compound & space group & system & functional & remark & result & experiment \\
\hline
Cr2SbBr2I & Pmm2 & - & LDA & doubtful: the k-mesh, or the interpolation on it, may be too coarse & net spin moment 1.10 Bohr magnetons per atom & - \\
ordered AlP0.5As0.5 & P3m1 & uniaxial [0001] strain of -2% & GW (G0W0@PBE) & - & calculated minimum vertical band gap 2.637 eV & - \\
nickel & Im-3m & - & PW91 & - & calculated bandgap energy 0.00 eV & Ni (phase not stated): band gap = 0 eV (a metal, no gap) \\
magnesium tin nitride & R3m & +3% strain along [0001], no Poisson relaxation & SevenNet-0+D3(BJ) (machine-learned potential) & - & lowest Γ-point phonon frequency excluding acoustic modes (imaginary reported as negative) 129.4 cm^-1 & - \\
ordered VS1.5Se0.5 & - & 2D sheet, same cell size and shape as Sn2S3Se & PBEsol & - & average nearest-neighbor distance 2.290 angstrom; thickness between the outermost atoms 2.637 angstrom; mean V-site bond distance (CN = 6) 2.494 angstrom & - \\
Mo & Im-3m & - & PBE & - & V/N 15.8 Å³ per atom & volume = 15.57 Å³/atom (diffraction) \\
Ta5NbC2N4 & Cm & - & PBEsol & doubtful: it includes the strain energy of another functional's geometry & formation energy per atom -1.02 eV/atom & - \\
BiSbSeTe2 & Imm2 & - & PBEsol & - & V/N 29.7 Å³ per atom & - \\
AlBN4Sc2 & P4/mmm & - & HSE06 & - & calculated minimum vertical band gap 1.680 eV & - \\
HfGe2SiO8 & Pm & - & MACE-MPA-0 (machine-learned potential) & - & Hill shear modulus 129.2 GPa; VRH Young's modulus 323.3 GPa; νH 0.252; longitudinal wave velocity of the polycrystalline aggregate 7.635 km/s; speed of sound (shear waves, polycrystal) 4.399 km/s; θD from the mean sound velocity 676.2 K & - \\
CSi3 & P-4m2 & +3.6% (001) biaxial strain & LDA & - & V/N 15.0 Å³ per atom & - \\
B20 manganese monosilicide & - & - & PBE & - & mean density of states in a window of roughly ±0.2 eV centred on EF 0.610 states/eV per atom; spin polarization around the Fermi energy -54.07 %; max. atomic spin moment ms 1.039 μB & ordered moment = 0.4 μB (B20, for Mn, approximate, helical ordered state) \\
α-quartz silica & P3_221 & +3.6% (0001) biaxial strain & non-SCC DFTB (tight binding) & - & V/N 13.2 Å³ per atom & unstrained SiO2 (P3221): volume = 12.56 Å³/atom (diffraction) \\
CrTaTe4 & P-6m2 & - & LDA & doubtful: it includes the strain energy of another functional's geometry & formation energy per atom -0.12 eV/atom & - \\
zinc-blende nickel oxide & F-43m & - & rSCAN & - & mean density of states in a window of roughly ±0.2 eV centred on EF 0.737 states/eV per atom; mean Fermi speed 2.035 10⁵ m/s; spin polarization around the Fermi energy -99.98 %; max. atomic spin moment ms 1.628 μB & NiO (Fm-3m): ordered moment = 1.81 μB (for Ni, neutron diffraction) \\
aktashite (As4Cu6Hg3S12) & - & uniaxial [0001] strain of +3% & r2SCAN0 & - & calculated minimum vertical band gap 2.087 eV & - \\
O6SnSr2Ti & P4/mcc & - & PBE & - & energy per atom referenced to the I4/m atomic arrangement 7.761 meV per atom & - \\
Ag23Eu6P & Fm-3m & - & PBE+U & - & formation energy per atom -0.24 eV/atom & - \\
hexagonal Mg2Ni & - & uniaxial [0001] strain of -3% & LDA & - & V/N 15.8 Å³ per atom & unstrained Mg2Ni (P6222): volume = 17.25 Å³/atom (diffraction) \\
InN6Sc2Y3 & Cm & +4.5% shear, axes [100] and [010] & r2SCAN & - & calculated bandgap energy 1.05 eV & - \\
CoS4Sb2 & - & 2D sheet & PBEsol & - & vacuum work function 4.79 eV & - \\
HfGeSi2O8 & Pm & +1.5% biaxial strain in the (010) plane & optB86b-vdW & - & conduction-band effective mass 0.58 m_e & - \\
RuCuAl4 & P4/mmm & +1% biaxial strain in the (001) plane & PBEsol & - & V/N 16.6 Å³ per atom & - \\
ordered In0.5Ga0.25Al0.25P & P3m1 & - & PBEsol & - & calculated bandgap energy 0.62 eV & In0.5Ga0.25Al0.25P (alloy, F-43m): band gap = 2.25 eV (disordered alloy, at direct-indirect crossover composition) \\
Na4VTeO6 & P-1 & - & PBE+U & - & calculated E_CBM − E_VBM over the mesh k-points only (may exceed the true Eg, taken as 0 if below 0.1 eV) 0.49 eV & - \\
rock-salt tin monosulfide & Fm-3m & -1% (001) biaxial strain & PBEsol & - & ρ_calc 5.418 g/cm³; average nearest-neighbor distance 2.837 angstrom; shortest S–neighbor distance in the first coordination shell 2.837 angstrom; maximum distance from S to its first-shell neighbors 2.871 angstrom; strain component in the direction normal to (001) 0.184 % & unstrained SnS (herzenbergite, Pnma): density = 5.197 g/cm³ (calculated from X-ray cell) \\
ordered InSe0.75S0.25 & P3m1 & +2.4% (0001) biaxial strain & PBE0@PBE & doubtful: the gap is so narrow that the bands may be crossed or inverted & calculated bandgap energy 0.07 eV & - \\
ordered Sr0.5Ca0.5ZrO3 & P4/mmm & - & rSCAN & - & calculated bandgap energy 3.86 eV & - \\
ordered AlP0.25As0.75 & Cm & same cell size and shape as Ga4PAs3 & r2SCAN & - & lowest Γ-point phonon frequency excluding acoustic modes (imaginary reported as negative) 80.32 cm^-1 & - \\
ordered In0.75Ga0.25P & I-43m & - & PET-OMat-S (machine-learned potential) & - & V/N 20.4 Å³ per atom & - \\
MgSe3Zn2 & Imm2 & uniaxial [001] strain of +3% & RPBE & - & reciprocal of the direction-averaged inverse hole effective mass 0.328 m_e; strain energy per atom 2.873 meV per atom; applied uniaxial stress (σ > 0 for tension) 1.234 GPa & - \\
ordered In0.6Ga0.2Al0.2Sb & Cm & +3% (100) biaxial strain & PBE & - & maximum distance from Ga to its first-shell neighbors 2.790 angstrom; strain component in the direction normal to (100) -1.926 % & - \\